DFT results

SrBi2O4 (space group R-3m), +4.5% uniaxial strain along [11-20], other dimensions held; CHGNet 0.3.0+D3(BJ) (machine-learned potential) (remark: without LO-TO splitting); highest optical phonon frequency at Γ 630 cm^-1
MgYAl4 (space group Immm); DFT (PBEsol) (remark: without LO-TO splitting); highest optical phonon frequency at Γ 339 cm^-1
In3AlP2As2 (space group P3m1), -4.5% uniaxial strain along [1-100], other dimensions held; r2SCAN meta-GGA (remark: without LO-TO splitting); highest optical phonon frequency at Γ 397 cm^-1
Ta3Au2 (space group I4/mmm); SevenNet-l3i5 (machine-learned potential) (remark: without LO-TO splitting); highest optical phonon frequency at Γ 153 cm^-1
NbCoRuSi2 (space group I-4m2); r2SCAN meta-GGA (remark: without LO-TO splitting); highest optical phonon frequency at Γ 547 cm^-1
Rb2Li2ThO4 (space group C2/m), +1.5% biaxial strain in the (010) plane; r2SCAN meta-GGA (remark: without LO-TO splitting); highest optical phonon frequency at Γ 563 cm^-1
HfPtZnCu (space group I-4m2); PET-MAD-S 1.6 (machine-learned potential) (remark: without LO-TO splitting); highest optical phonon frequency at Γ 207 cm^-1
LaCuGa2 (space group R-3m); PET-OMAD-S (machine-learned potential) (remark: without LO-TO splitting); highest optical phonon frequency at Γ 208 cm^-1
CsRb2TcO4 (space group I-4); r2SCAN meta-GGA (remark: without LO-TO splitting); highest optical phonon frequency at Γ 799 cm^-1
Zr2Pt2GeSn (space group R3m); r2SCAN meta-GGA (remark: without LO-TO splitting); highest optical phonon frequency at Γ 233 cm^-1
Pb5C4Ge (space group I-4m2); DFT (PBEsol) (remark: without LO-TO splitting); highest optical phonon frequency at Γ 509 cm^-1
Cd2SnSiP4 (space group I-42m), on the lattice of Cd2SnSiAs4; MACE-MPA-0 (machine-learned potential) (remark: without LO-TO splitting); highest optical phonon frequency at Γ 323 cm^-1
Pd2Pt2Al (space group C2/m); r2SCAN meta-GGA (remark: without LO-TO splitting); highest optical phonon frequency at Γ 233 cm^-1
tetragonal double perovskite Sr2ZnWO6; r2SCAN meta-GGA (remark: without LO-TO splitting); highest optical phonon frequency at Γ 846 cm^-1 [experiment: Sr2ZnWO6 (P21/c): highest zone-centre phonon = 855 cm⁻¹ (powder, Raman)]
quartz-type GeO2, -0.8% uniaxial strain along [1-100]; r2SCAN meta-GGA (remark: without LO-TO splitting); highest optical phonon frequency at Γ 944 cm^-1 [experiment: unstrained GeO2 (P3121): highest zone-centre phonon = 960 cm⁻¹ (Raman)]
Ti4RuCu (space group P4/mmm); PET-OMat-S (machine-learned potential) (remark: without LO-TO splitting); highest optical phonon frequency at Γ 321 cm^-1
cubic Cs2NaAlF6 (space group Fm-3m), -1% biaxial strain in the (001) plane; r2SCAN meta-GGA (remark: without LO-TO splitting); highest optical phonon frequency at Γ 533 cm^-1
TiAl2 (space group Cmmm); HSE03 (remark: without LO-TO splitting); highest optical phonon frequency at Γ 354 cm^-1
ScW5 (space group Cmmm); HSE06 hybrid DFT (remark: without LO-TO splitting); highest optical phonon frequency at Γ 307 cm^-1
CaIn2P2 (space group R-3m); DFT (PBEsol) (remark: without LO-TO splitting); highest optical phonon frequency at Γ 278 cm^-1
InGa3AsBi3 (space group Amm2); MACE-MPA-0+D3(BJ) (machine-learned potential) (remark: without LO-TO splitting); highest optical phonon frequency at Γ 218 cm^-1
CsCa4P2As (space group P4/mmm); PET-MAD-S 1.6 (machine-learned potential) (remark: without LO-TO splitting); highest optical phonon frequency at Γ 276 cm^-1
Ca2BiSb2 (space group Immm), +2.4% biaxial strain in the (100) plane; HSE06 hybrid DFT (remark: without LO-TO splitting); highest optical phonon frequency at Γ 177 cm^-1
Ti2TaSi6 (space group C222); PET-OMAD-S (machine-learned potential) (remark: without LO-TO splitting); highest optical phonon frequency at Γ 389 cm^-1